Within HSE06, CuBiSeCl2 (Cmcm) is found to have a calculated band gap of 1.70 eV. When CuBiSeCl2 (Pnma) is measured, the band gap is 1.33 eV (powder, 300 K, diffuse reflectance).